r²SCAN+D3(BJ)-ATM predicts that γ-TiCu [P4/nmm] (+1.2% biaxial strain in the (100) plane) has a cell volume per atom of 14.1 A^3/atom. In experiments on unstrained TiCu (P4/nmm), the volume is 14.22 Å³/atom (diffraction). HSE06 predicts that Ca2GeAl [No. 63] has an E_f of -0.42 eV atom⁻¹. G0W0+BSE gives PbZrO3 [No. 8] an index of refraction at 589 nm (excitons included) of 2.600. Experiment gives PbZrO3 (Pbam) a refractive index of 2.2 (at 589 nm, greatest principal value). HSE06 predicts that W2RhCu [No. 139] has a theoretical band gap E_g of 0.00 eV. r²SCAN+D3(BJ) gives Ga2Te3 [No. 109] ((001)-plane biaxial strain: -1.5%) a theoretical lowest direct bandgap of 1.333 eV. DD-PBE0 predicts that Bi2O2Se [No. 139] (strained +2.4% in shear between [100] and [001]) has a theoretical lowest direct bandgap of 1.785 eV. MACE-MPA-0 (machine-learned potential) gives CuMnSb [P4/nmm] a cell volume per atom of 17.5 A^3/atom. N12 gives AuAgIn [No. 129] a DOS within ~0.2 eV of E_F of 0.336 states/eV per atom. LDA predicts that K2YO6I [No. 225] (remark: without LO-TO splitting) has a top zone-centre optical mode of 774 cm-1. vdW-DF predicts that ordered Sn0.5Si0.5P [No. 122] has a lowest zone-center optical phonon frequency (negative if imaginary) of 63.41 cm-1. HSE06 predicts that ordered Hg0.2Mg0.8S [No. 119] has a bulk modulus B_0 of 59 GPa. HSE12 gives HfRhCuSi2 [I-4m2] a theoretical band gap E_g of 0.00 eV. HSE06 gives Ge7C9 [No. 156] a theoretical lowest direct bandgap of 0.243 eV. WC gives AgAuSn [No. 107] (remark: doubtful: it includes the strain energy of another functional's geometry) an E_f of -0.09 eV atom⁻¹. PBEsol predicts that In2BP3 [I-4m2] (-0.5% biaxial strain in the (001) plane) has a cell volume per atom of 19.9 A^3/atom. v2-sregTM predicts that La2Rh4NiPtB2 [No. 139] has a DOS within ~0.2 eV of E_F of 0.138 states/eV per atom. HSE06 gives Cd3HgBe2Te6 [No. 156] (remark: without LO-TO splitting) a top zone-centre optical mode of 483 cm-1. r2SCAN gives Co3Si [No. 225] (remark: without LO-TO splitting) a top zone-centre optical mode of 336 cm-1. PET-OMat-S (machine-learned potential) gives In2GaAlP4 [No. 8] ((100)-plane biaxial strain: -1.2%) an E_strained − E_unstrained of 3.263 meV/atom and a mean in-plane normal stress in the tension-positive convention of -1.843 GPa. r²SCAN+rVV10 gives CdSn2I6 [No. 12] a m_h* (harmonic average over directions) of 0.697 m_e. r2SCAN predicts that Ba2AgCuSb2 [No. 187] has a cell volume per atom of 30.7 A^3/atom. MS-PBEl gives BaCaZnTe3 [Cmcm] a cell volume per atom of 34.9 A^3/atom. MACE-MPA-0 (machine-learned potential) predicts that Zr2TiNi [No. 99] has an isotropic shear modulus μ (Hill approximation) of 30.20 GPa, a VRH-averaged elastic modulus E of 82.77 GPa, an elastic stiffness coefficient c11 of 159.6 GPa, an elastic stiffness coefficient c12 of 70.92 GPa, an elastic stiffness coefficient c13 of 92.18 GPa and an elastic stiffness coefficient c33 of 128.0 GPa. r2SCAN gives Mg7Sn [No. 187] an E_f of -0.04 eV atom⁻¹.